DFT results

BeMg3Hg3S7 (beryllium magnesium mercury sulfide) [R3m, no. 160] (biaxially strained by +1% in the (0001) plane) was studied in DFT (LDA), where its calculated smallest direct gap equals 0.532 eV.
LaNbO4 (lanthanum niobium oxide) [Cmmm, no. 65] was studied in HSE06@PBE, where its calculated smallest direct gap equals 4.519 eV. In the lab, LaNbO4 (monoclinic fergusonite, C2/c) shows a band gap of 4.35 eV (powder, UV-vis diffuse reflectance).
InGaO3 (indium gallium oxide) [Cm, no. 8] ([001] axis strained uniaxially by +0.8%) was studied in DFT-r2SCAN, where its calculated smallest direct gap equals 1.901 eV. When unstrained InGaO3 (β-Ga2O3 type, C2/m) is measured, the band gap is 3.3 eV (approximate).
2H-AlP (-3.6% biaxial strain parallel to (11-20), zero out-of-plane strain) was studied in PBE0@PBE, where its calculated smallest direct gap equals 3.844 eV. In the lab, unstrained AlP (zincblende, F-43m) shows a smallest direct gap of 3.58 eV (300 K).
zinc-blende InAs [F-43m, no. 216] (biaxially strained by -1.5% in the (001) plane) was studied in DFT-HSE06, where its calculated smallest direct gap equals 0.456 eV. As measured, unstrained InAs (sphalerite, F-43m) has a band gap of 0.36 eV (at Γ).
Within DFT-PBEsol, LuGaO3 (lutetium gallium oxide) [P63/mmc, no. 194] is found to have a calculated smallest direct gap of 2.528 eV.
Within DFT (LDA), ordered In0.5Ga0.5P0.625As0.375 [P1, no. 1] (remark: doubtful: the gap is so narrow that the bands may be crossed or inverted) is found to have a calculated smallest direct gap of 0.113 eV.
ordered CsCl0.5Br0.5 [P4mm, no. 99] was studied in DFT-PBEsol, where its calculated smallest direct gap equals 4.240 eV.
Within r2SCAN+rVV10, ordered In0.1Ga0.1Al0.8As [Cm, no. 8] is found to have a calculated smallest direct gap of 1.675 eV.
Sn3TiS6Se2 [Cm, no. 8] (biaxially strained by +1.2% in the (001) plane) was studied in DFT-PBEsol, where its calculated smallest direct gap equals 0.235 eV.
Within HSE03, TiSiO4 [Cmmm] is found to have a calculated smallest direct gap of 2.431 eV.
beta-ZrNCl (biaxially strained by -4.5% in the (0001) plane) was studied in DFT-HSE06, where its calculated smallest direct gap equals 3.724 eV. Experimentally, unstrained ZrNCl (R-3m) has a smallest direct gap of 3.4 eV (at an unstated temperature, by optical absorption).
dolomite-type SrB2SnO6 [R-3, no. 148] (biaxially strained by +2% in the (0001) plane) was studied in HSE06@PBE, where its calculated smallest direct gap equals 5.685 eV.
Within DFT-PBEsol, Ba3CdF8 (barium cadmium fluoride) [Pm-3m, no. 221] is found to have a calculated smallest direct gap of 4.601 eV.
Within HSE06@PBE, A-La2O3 (biaxially strained by -3% in the (0001) plane) is found to have a calculated smallest direct gap of 5.810 eV. In experiments on La2O3 (C-form, Ia-3), the optical gap is 5.6 eV (film, onset of strong absorption, UV absorption edge).
Within HSE06@PBE, ZnSiO3 [R32] (+4.5% uniaxial strain along [11-20], other dimensions held) is found to have a calculated smallest direct gap of 5.199 eV.